Crystal  Symmetry  System  Functional  Remark  Result  observed
NaIO3  P63  -  HSE06+BSE  -  EB of the lowest-lying direct exciton 2.081 eV; lowest bright exciton energy 3.620 eV; index of refraction at 589 nm (excitons included) 1.864  NaIO3 (orthorhombic, Pnma): refractive index = 1.58 (at 589 nm, least principal value)
MgBe₃Se₃Te  Pmm2, No. 25  -  r²SCAN  -  hole effective mass (harmonic mean over directions) 0.454 m_e  -
TiRh3  Pm-3m  +1.5% uniaxial strain along [111]  BLYP  -  atomic volume 15.1 Å³ per atom  unstrained TiRh3 (Pm-3m): volume = 13.96 Å³/atom (diffraction)
La2PbSnO6  R-3  -  LDA  without LO-TO splitting  highest phonon wavenumber at q = 0 (without LO–TO splitting) 608 cm^-1  -
K₃AgCl₄  Cmmm, No. 65  at the lattice parameters of K₃NaCl₄  DD-PBE0  -  calculated E_gap 6.55 eV  -
Y₂ZrP₃  I4/mmm, No. 139  +1% biaxial strain parallel to (001), zero out-of-plane strain  r²SCAN  -  average nearest-neighbor distance 2.717 Å; smallest first-neighbour distance of zirconium 2.677 Å; longest Zr bond length in the first coordination shell 2.800 Å  -
ErCoZn  Imma, No. 74  -  HSE  doubtful  atomic volume 18.1 Å³ per atom  -
Sr₂CaPd₃Si₆  C2/m, No. 12  -  vdW-DF3-opt2  doubtful: it relaxed to a cell whose proportions differ from the given one's by over 8%  mean density of states in a window of roughly ±0.4 eV centred on EF 0.298 states/eV per atom  -
NaYW₂O₈  I4̄, No. 82  -  HSE  -  atomic volume 12.7 Å³ per atom  -
P₂Te₅  C2/m, No. 12  -  r²SCAN+D3(BJ)  -  atomic volume 29.4 Å³ per atom  -
CdAgRhH₆  F4̄3m, No. 216  -  GGA-PBEsol  -  c44 1.98 GPa; Poisson's ratio (Hill) 0.473; polycrystalline longitudinal sound velocity 3.572 km s⁻¹; polycrystalline shear wave velocity 0.811 km s⁻¹; Debye temperature ΘD from the average sound velocity 134.3 K  -
CrWCu₂Al₂  P4mm, No. 99  -  HSE  -  atomic volume 13.3 Å³ per atom  -
HfSi₂C₃  Pmm2, No. 25  -  r²SCAN  -  ρ 6.188 g/cc; average nearest-neighbor distance 1.943 Å; cell parameter a 3.217 Å; b 9.772 Å; unit-cell edge length c 4.621 Å; average nearest-neighbor distance at the 4-coordinate Hf site 2.125 Å  -
LaSe₂  Immm, No. 71  +2.25% biaxial strain parallel to (010), zero out-of-plane strain  r²SCAN  -  static k value 17.6  -
C11b Ti₂Pd  -  -  r²SCAN+SOC  -  mean density of states in a window of roughly ±0.2 eV centred on EF 0.586 states/eV per atom; average Fermi velocity 4.457 10⁵ m/s  -
Ti₂PtSi₂  P4/mbm, No. 127  -  MS-B86bl  -  atomic volume 14.7 Å³ per atom  -